Calculations on monoclinic indium scandium aluminum nitride In2ScAlN4 (space group Cm) with DFT (PBE) yield an atomic volume of 14.2 A^3/atom.
With GFN1-xTB (tight binding), we obtain for tetragonal cobalt nickel silicide CoNi2Si6 (space group I4/mmm) (+1% biaxial strain in the (110) plane) (remark: doubtful: it relaxed to a cell whose proportions differ from the given one's by over 8%) an atomic volume of 14.7 A^3/atom.
Experimentally, unstrained Na2MnCl4 (Pbam) has a volume of 22.66 Å³/atom (diffraction). With DFT (PBE), we obtain for orthorhombic sodium manganese chloride Na2MnCl4 (space group Pbam) (+3% uniaxial strain along [001]) an atomic volume of 23.5 A^3/atom.
With PET-OMat-S (machine-learned potential), we obtain for NiPt (space group P3m1) (+1.6% biaxial strain in the (11-20) plane) an atomic volume of 13.8 A^3/atom.
With CHGNet 0.3.0 (machine-learned potential), we obtain for barium monoferrite (BaFe2S4) (+1% uniaxial strain along [100]) an atomic volume of 21.0 A^3/atom.
Calculations on CdHg4Te5 (space group I-4m2) with LAK yield an atomic volume of 37.9 A^3/atom.
Calculations on monoclinic ordered BiI0.5Br0.5 (space group Cm) with PBE+D3 yield an atomic volume of 37.4 A^3/atom.
With DFT (PBEsol), we obtain for trigonal TiTa2NbCo8 intermetallic (space group P3m1) an atomic volume of 12.1 A^3/atom.
As measured, MgTe (P63mc) at ambient pressure has a volume of 33.00 Å³/atom (diffraction). With PET-OMAD-S (machine-learned potential), we obtain for hexagonal magnesium telluride MgTe (space group P6_3/mmc) (at 6 GPa) an atomic volume of 27.7 A^3/atom.
Calculations on hexagonal NbAl intermetallic (space group P-6m2) with DFT (PBEsol) yield an atomic volume of 16.9 A^3/atom.
When LuH2 (Fm-3m) is measured, the volume is 10.62 Å³/atom (diffraction). Calculations on fluorite-type LuH2 with TPSS yield an atomic volume of 9.4 A^3/atom.
With DFT (PBEsol), we obtain for cubic LiMg2Ag intermetallic (space group Fm-3m) (-0.75% uniaxial strain along [111]) an atomic volume of 17.8 A^3/atom.
Calculations on monoclinic InBAlN3 (space group P2_1) (-1.2% uniaxial strain along [010]) with DFT (PBEsol) yield an atomic volume of 9.8 A^3/atom.
In the lab, NiSi (Pnma) shows a volume of 12.10 Å³/atom (diffraction). Calculations on hexagonal nickel silicide NiSi (space group P6_3/mmc) (started as NiAs type) with DFT (PBEsol) yield an atomic volume of 12.4 A^3/atom.
With DFT (PBE), we obtain for orthorhombic lead mercury sulfide PbHg4S5 (space group Imm2) (-1% biaxial strain in the (100) plane) an atomic volume of 28.4 A^3/atom.
With DFT (PBE), we obtain for TaNbAsP (space group Cm) an atomic volume of 16.8 A^3/atom.
When Hf2Au (I4/mmm) is measured, the volume is 20.19 Å³/atom (diffraction). Calculations on Hf2Au (space group I4/mmm) with DFT (PBE) yield an atomic volume of 20.5 A^3/atom.
With SevenNet-l3i5 (machine-learned potential), we obtain for tetragonal strontium zirconium hafnium oxide Sr3Zr2HfO9 (space group P4/mmm) an atomic volume of 14.6 A^3/atom.
In the lab, K2S (Fm-3m) shows a volume of 33.65 Å³/atom (diffraction). Calculations on hexagonal potassium sulfide K2S (space group P6_3/mmc) with PW91 yield an atomic volume of 29.5 A^3/atom.
With PET-OMAD-S (machine-learned potential), we obtain for Y3BAs4 (space group P3m1) (at 8 GPa) an atomic volume of 24.5 A^3/atom.
In experiments on GaAs (F-43m), the volume is 22.59 Å³/atom (diffraction). Calculations on SC16 GaAs (space group Pa-3) with PET-OMAD-S (machine-learned potential) yield an atomic volume of 20.9 A^3/atom.
With DFT (LDA), we obtain for CrVS4 (space group P-6m2) (-0.75% biaxial strain in the (0001) plane) (remark: doubtful) an atomic volume of 15.1 A^3/atom.
With MACE-MPA-0 (machine-learned potential), we obtain for tetragonal K2La2Si3O10 (space group I4/mmm) an atomic volume of 12.0 A^3/atom.
With PW91, we obtain for tetragonal strontium niobium titanium oxide Sr2NbTiO6 (space group P4/mmm) an atomic volume of 12.8 A^3/atom.
Calculations on monoclinic RuCo intermetallic (space group Cm) (-4.5% uniaxial strain along [001]) with DFT (PBEsol) yield an atomic volume of 11.5 A^3/atom.
Calculations on monoclinic ordered Ge0.75Si1.25C (space group Pm) with DFT (LDA) yield an atomic volume of 13.0 A^3/atom.
Calculations on tetragonal Mg2CdGeO4 (space group P4mm) with rev-vdW-DF2 yield an atomic volume of 12.9 A^3/atom.
With PET-MAD-S 1.6 (machine-learned potential), we obtain for trigonal Cd3SeTe2 (space group P3m1) (+2% uniaxial strain along [0001]) an atomic volume of 33.3 A^3/atom.
With DFT (PBEsol), we obtain for orthorhombic CsRbSiBrI5 (space group Imm2) (+1.6% biaxial strain in the (001) plane) an atomic volume of 39.1 A^3/atom.
With DFT (PBEsol), we obtain for tetragonal Cu2GaBTe4 (space group I-4) an atomic volume of 24.0 A^3/atom.
Calculations on orthorhombic Cu3VSe2S2 (space group Cmm2) (+2.4% biaxial strain in the (010) plane) with DFT (r2SCAN) yield an atomic volume of 21.2 A^3/atom.
Calculations on TaW3S7Se (space group P3m1) (-3% biaxial strain in the (0001) plane) with GFN1-xTB (tight binding) yield an atomic volume of 16.3 A^3/atom.